{"formula": "L10 NiPd", "sg": "P4/mmm", "xc": "PET-OMat-S (machine-learned potential)", "V/N [Å^3/atom]": 13.2}
{"formula": "MgTlInCl₄", "sg": "Cm", "xc": "r2SCAN+SOC", "V/N [Å^3/atom]": 27.1}
{"formula": "L12 Pd₃Sn", "sg": "Pm3̄m", "xc": "optB88-vdW", "V/N [Å^3/atom]": 16.4, "experiment": "volume = 15.71 Å³/atom (diffraction)"}
{"formula": "HfZn₃", "sg": "P4/mmm", "xc": "r²SCAN", "V/N [Å^3/atom]": 15.8}
{"formula": "Sc₃Ir₃Co₃Al₂In", "sg": "Imm2", "xc": "r²SCAN", "V/N [Å^3/atom]": 14.6}
{"formula": "Zr₂N₂O", "sg": "I4/mmm", "xc": "PBEsol", "remark": "doubtful: two programs disagree under PBEsol", "V/N [Å^3/atom]": 17.6}
{"formula": "RbSnSb", "sg": "R3m", "xc": "HSE06", "V/N [Å^3/atom]": 39.2}
{"formula": "Sr₂CaPbTe₄", "sg": "P2/m", "xc": "HSE06", "V/N [Å^3/atom]": 35.7}